Computed values

compound, space group, system, theory, remark, result, observed
CuAgAu2, "P4/mmm, #123", -, r2SCAN, -, bulk modulus K 140 GPa, -
MgTi2N, "P-3m1, #164", -, r2SCAN, the magnetic order is undecided, net magnetization 0.04 T; absolute spin polarisation at the Fermi level 16 %; energy of the lowest non-ferromagnetic order relative to the ferromagnetic state 1.3 meV per magnetic atom, -
B3P2N, "Cmc21, #36", -, HSE06+D3, -, calculated energy gap 2.50 eV, -
YSn2O3Cl, "P4/nmm, #129", -, r²SCAN+rVV10, -, enthalpy of formation -2.29 eV/atom, -
Rb2Ir2PtGe3, Pmmn, (001) surface, r2SCAN, -, work function 1.39 eV, -
In7As5Te3, Cm, -, HSE06, -, calculated minimum direct band gap 0.80 eV; calculated band-gap energy (incl. SOC) 0.65 eV, -
ZnIn10Al8SiP20, P1, -, "derived from HSE06, and from the study of doping limits (r²SCAN+rVV10, against HSE06's band edges)", -, separation of the n-type and p-type Fermi-level pinning energies 0.49 eV, -
Ga5Al3GeO14, "C2/m, #12", -, r2SCAN, -, r2SCAN high-frequency relative permittivity 3.42, -
LaO, "P-3m1, #164", -, r²SCAN+rVV10, -, enthalpy of formation -3.06 eV/atom, -
PrIrGe, "P4/nmm, #129", -, r2SCAN, -, shear modulus μ 50 GPa; E 125 GPa, -
Ni2PtIrO8, "Cmm2, #35", -, HSE06, -, enthalpy of formation -0.67 eV/atom, -
NbVO4, "Pbcn, #60", -, HSE06, -, calculated energy gap 1.89 eV, -
Li2CaTiO4, "P3121, #152", -, r2SCAN, -, enthalpy of formation -2.91 eV/atom, -
MoFeAs2, P21/m, no spin, r2SCAN, -, mass density 8.43 g cm⁻³; cohesive energy (E_coh) 4.08 eV/atom; density of states at the Fermi level 0.80 per eV per atom, -
Zr2Co3Al, "P63/mmc, #194", (20-21) slab, r2SCAN, -, surface energy per unit area 2.25 J/m², -
Sc6Nb3C8, "P-31m, #162", -, LDA, -, mean atomic volume 12.2 A^3/atom, -
ThSi, "Cmcm, #63", (130) slab, r²SCAN+rVV10, -, work function 3.21 eV, -
YCoSi, "P4/nmm, #129", -, r2SCAN, -, enthalpy of formation -0.70 eV/atom, -
GdSc23Te12Se24, Pmm2, (010) surface, r²SCAN+rVV10, -, surface energy per unit area 0.51 J/m², -
La2BiInO7, "Imma, #74", -, HSE06, -, calculated energy gap 2.15 eV, -
ZrO2, P21/m, -, HSE06, -, calculated energy gap 5.72 eV, ZrO2 (phase not stated): band gap 5.8 eV (indirect)
SrRu2P2, I4/mmm, -, r2SCAN, -, calculated energy gap 0.00 eV, -
GeC11F24, "P1, #1", NSP calculation, rev-vdW-DF2, -, mean atomic volume 13.9 A^3/atom, -
Ti4PtAuC3, "P21/m, #11", -, r2SCAN, -, mean atomic volume 12.4 A^3/atom, -
geikielite (MgTiO3), "R-3, #148", -, r2SCAN, -, bulk modulus K 179 GPa, "bulk modulus 161 GPa (single crystal, high-pressure single-crystal X-ray diffraction)"
Li2MgNi2, "R-3m, #166", -, PBEsol, -, enthalpy of formation 0.04 eV/atom, -
Sr3PbSe4, "I4/mmm, #139", -, r²SCAN+rVV10, -, mean atomic volume 30.0 A^3/atom, -
FeGa, "Pmna, #53", (112) slab, r2SCAN, -, surface energy per unit area 1.26 J/m², -
NaMo3Se3, P63/m, -, HSEsol, -, calculated energy gap 0.49 eV, -
Ga2O3, "Pnma, #62", -, r²SCAN+rVV10, -, enthalpy of formation -2.15 eV/atom, "Ga2O3 (C2/m): formation enthalpy -1089 kJ/mol (298 K, Kubaschewski thermochemical tables)"
MnCo3B4, "Pm, #6", -, r2SCAN, -, bulk modulus K 268 GPa, -
Mn2As, Pnma, -, r2SCAN, the magnetic order is undecided, magnetization M 0.31 μB/atom, -